When PtNiGe$_{2}$ (100) in Pmn2$_{1}$ (t$_{film}$ = 3.6 Å) is calculated with PBEsol, the work function is 5.0 eV.
When the point defect $\mathrm{Bi_{Sb}}$ in La$_{2}$Sb in I4/mmm (site fraction 1/10) is calculated with MACE-MPA-0 (machine-learned potential), the substitution energy is 0.5 eV.
We ran r2SCAN on a 2D form of TiPt2TeSSe4 and found that its mean distance to the nearest neighbour is 2.489 Å, its height between the outermost atoms is 3.458 Å, its lattice constant a is 3.677 Å, its lattice constant b is 18.48 Å, its mean distance from S to its 3 nearest neighbours is 2.401 Å and its mean distance from Te to its 3 nearest neighbours is 2.748 Å.
We ran r2SCAN on MnCo$_{2}$Ni in Pmm2 and found that its density of states within about 0.4 eV of the Fermi level is 0.814 states/eV per atom, its spin polarisation near the Fermi level is -57.87 % and its largest spin moment on one atom is 3.382 μB.
When a 2D sheet of YScCl$_{6}$ in R3 (thickness of 2 layers) is calculated with PBE+D3(BJ) (remark: doubtful: the reference from which the result counts may be unsound), the electron affinity is 4.1 eV.
We ran PBEsol on the point defect $\mathrm{O_{N}}$ in HfZrCN in R3m (14.3% O doping) and found that its density of states within about 0.4 eV of the Fermi level is 0.239 states/eV per atom.
When the (100) surface of CoMnCTe in Pmn21 (8.8 Å film) is calculated with r2SCAN, the density of states within about 0.2 eV of the Fermi level is 0.423 states/eV per atom, the spin polarisation near the Fermi level is -5.48 % and the largest spin moment on one atom is 2.468 μB.
When Al$_{2}$Cu in P$\bar{3}$m1 is calculated with LDA, the density of states within about 0.2 eV of the Fermi level is 0.226 states/eV per atom and the mean Fermi velocity is 10.64 10⁵ m/s.
We ran PBEsol on B11 TiCu (100) (t$_{film}$ = 7.8 Å) and found that its work function is 3.6 eV.
We ran PBEsol on the point defect $\mathrm{Ag_{Li}}$ in LiNi$_{2}$Tl in P6$_{3}$/mmc (site fraction 1/6) and found that its lattice constant a is 4.205 Å, its lattice constant c is 7.503 Å, its mean distance from the doped site to its 6 nearest neighbours is 2.556 Å and its change in volume per atom is 1.447 %.
When RhSi in P2$_{1}$/c is calculated with RPBE (remark: doubtful: it includes the strain energy of another functional's geometry), the formation energy is -0.7 eV/atom. As measured, RhSi (P213) has a formation enthalpy of -122.17 kJ/mol.
When the point defect $\mathrm{V_{P}}^{×}$ in LiPSe$_{2}$ in Cc (32-atom supercell, +2.4% in-plane biaxial strain, (100)-oriented in the ordered crystal's frame) is calculated with PBEsol+D3(BJ) (remark: doubtful), the net spin moment of the cell is 0.333 μB and the largest spin moment on one atom is 0.090 μB.
When the point defect $\mathrm{Al_{Si}}$ (site 2 of 4) in ordered Si$_{0.5}$Sn$_{0.5}$ in P3m1 (25% Al doping) is calculated with PBEsol, the lattice constant a is 4.172 Å, the lattice constant c is 14.45 Å, the mean distance from the doped site to its 4 nearest neighbours is 2.608 Å and the change in volume per atom is 2.054 %.
When Pb4S2SeTe in P2/m is calculated with PBE, the mean distance from S to its 6 nearest neighbours is 3.031 Å.
When a 2D sheet of ordered InTe$_{0.5}$Se$_{0.5}$ in Cm (thickness of 2 layers) is calculated with PBE+D3(BJ) (remark: doubtful), the ionization energy is 5.2 eV.
We ran HSE06@PBE on Mg3P2 in Pn-3m and found that its calculated band gap is 1.8 eV. Measurements on Mg3P2 (Ia-3) find a band gap of 1.6 eV (approximate value).
When the (100) surface of O'3-NaNiO2 in C2/m (5.0 Å film) is calculated with optB88-vdW (remark: doubtful: it includes the strain energy of another functional's geometry), the surface energy is 1.1 J/m2.
When cinnabar-type CdTe (10$\bar{1}$0) (t$_{film}$ = 9.1 Å) is calculated with PBE+D3 (remark: doubtful: it includes the strain energy of another functional's geometry), the surface energy is 0.7 J/m2.
When MnP-type PtGe (001) in Pnma (t$_{film}$ = 9.2 Å) is calculated with PBE, the surface energy is 1.1 J/m2.
When alpha-LiAlO2 in R-3m is calculated with PBE, the lattice constant a is 2.820 Å, the lattice constant c is 14.32 Å, the density is 3.329 g/cm³, the mean distance to the nearest neighbour is 1.974 Å and the shortest distance between two atoms is 1.925 Å. Measurements on it find a = 2.8, c = 14.216 Å (powder, X-ray diffraction) and a density of 3.41 g/cm³ (α).
When AgGaO$_{2}$ in P3m1 is calculated with MACE-MPA-0 (machine-learned potential), the lowest optical phonon at the zone centre (negative if imaginary) is 13.97 cm⁻¹.
When a (11$\bar{2}$0)-oriented film of NaBiS$_{2}$ (thickness ≈ 8 Å, indexed as {110} in the underlying cubic cell, Y substituted for the outermost Bi) is calculated with PBE, the ionization energy is 5.0 eV.
We ran PBE+D3(BJ) on a 2D sheet of TiSn$_{2}$Se$_{6}$ in C2/m (1 monolayer) and found that its mean distance to the nearest neighbour is 2.634 Å, its height between the outermost atoms is 3.247 Å, its lattice constant a is 3.682 Å and its lattice constant b is 19.71 Å.
We ran LDA on the (0001) surface of beta-MoSi2 in P6222 (13.1 Å film) and found that its surface energy is 2.3 J/m2.
We ran WC on the point defect $\mathrm{V_{Te}}^{×}$ in Cu$_{3}$TeS$_{3}$Cl in R3m (32-atom host supercell, chemical potentials taken from the elemental phases) (remark: doubtful: it includes the strain energy of another functional's geometry) and found that its formation energy is 1.8 eV.
When monoclinic ordered Al0.25In0.25Ga0.5Sb0.5As0.5 in Pm is calculated with revPBE+D3(BJ), the formation energy is -0.1 eV/atom.
When the point defect $\mathrm{Ge_{i}}^{×}$ in zinc-blende Si$_{0.5}$Ge$_{0.5}$ in F$\bar{4}$3m (32-atom cell, Si-rich growth conditions) is calculated with PW91 (remark: doubtful), the formation energy is 3.7 eV.
When In$_{3}$P$_{2}$As in P3m1 is calculated with PBE, the lattice constant a is 4.267 Å, the lattice constant c is 10.46 Å, the density is 4.846 g/cm³, the mean distance to the nearest neighbour is 2.595 Å and the mean distance from P to its 4 nearest neighbours is 2.596 Å.
When the point defect $\mathrm{W_{Nb}}$ (3-fold site) in Nb$_{3}$C$_{2}$I in P$\bar{3}$m1 (16.7% W doping) is calculated with LDA, the density of states within about 0.4 eV of the Fermi level is 0.508 states/eV per atom.
We ran PBE on Ga3Al2P2As3 in Imm2 (remark: doubtful) and found that its static dielectric constant is 13.
We ran PBEsol on Mg$_{4}$CdHgZn$_{2}$S$_{8}$ in Cm and found that its density is 3.718 g/cm³, its mean distance to the nearest neighbour is 2.393 Å, its lattice constant a is 13.75 Å, its lattice constant b is 7.946 Å, its lattice constant c is 7.942 Å and its β of the conventional cell is 124.8 °.
We ran PBEsol on TiCo$_{2}$Al (110) in P4/mmm (t$_{film}$ = 4.1 Å) and found that its surface energy is 2.1 J/m2.